## Sn3Ba2O8 in C2/m
G0W0 from r2SCAN results
computed G₀W₀ gap: 4.43 eV

## Hf6Pd7Al16 in Fm-3m, (100) surface
r2SCAN+rVV10 results
work function: 4.5 eV

## CdAg2GeTe3Se(010) surface in Cm
the study of adsorption in HSE06 (starting from r2SCAN+rVV10's structures) results
adsorption energy E_ads of CO calculated with the HSE06 hybrid functional: -0.11 eV

## InSbSi2Te6 in R3, temperature: 300, doping: 20
r2SCAN's bands with HSE06's correction to the gap (with spin-orbit coupling) results
computed CBM − VBM energy difference with spin-orbit interaction (negative for overlap): 0.92 eV

## Ni2As in Cmc21, (131) surface
the study of adsorption in HSE06+D4 (starting from r2SCAN's structures) results
energy of adsorption of CH3 from the D4-corrected HSE06 hybrid functional: 0.04 eV

## Ag2SnTe2Se in Cmc21
r2SCAN+rVV10 results
splitting between the lowest and next conduction bands at the conduction band minimum: 0.81 eV
smallest energy separation to the next band among states near the valence band maximum: 0.05 eV
mh* along the lightest direction: 0.94 m_0
maximum eigenvalue of the hole effective-mass tensor: 1.72 m_0
magnitude of the exchange splitting of the valence band edge: 0.00 eV
splitting between the top two valence bands at the VBM: 0.30 eV

## AlGa2InO6 in Cm
r2SCAN, without spin-orbit coupling, over all directions results
me*: 0.29 m_0

## CaMo2O4 in I-4m2
hybrid DFT (HSE06) results
magnetic moment per atom: 0.0 μB/atom

## BiRuSe in P21/c
hybrid DFT (HSE06) results
computed direct band gap: 1.04 eV
computed SOC-corrected band gap: 0.83 eV

## CaCu5 in P6/mmm
DFT (r2SCAN) results
rms Fermi velocity: 8.04 10⁵ m/s
ωp,a: 5.60 eV
plasma frequency for light polarized along b: 5.60 eV
c-axis plasma energy ħω_p: 7.98 eV

## LaCa2Ge4(110) surface in Immm
DFT (r2SCAN) results
surface energy per unit area: 0.7 J m-2

## Cd2SiO4 in Fddd
DFT (r2SCAN) results
ΔEf: -2.1 eV per atom

## Zr3Ge in P42/n, (130) surface
r2SCAN+rVV10 results
work function: 3.4 eV

## cubic CdSe in F-43m
DFT (r2SCAN) results
bulk elastic modulus: 52 GPa
experiment: CdSe (P63mc): bulk modulus 55 GPa

## corundum-type V2O3 in R-3c
r2SCAN+rVV10 results
V/N: 10 Å³ per atom
experiment: volume 9.91 Å³/atom (diffraction)

## perovskite CrNdO3
r2SCAN+U results
bulk elastic modulus: 193 GPa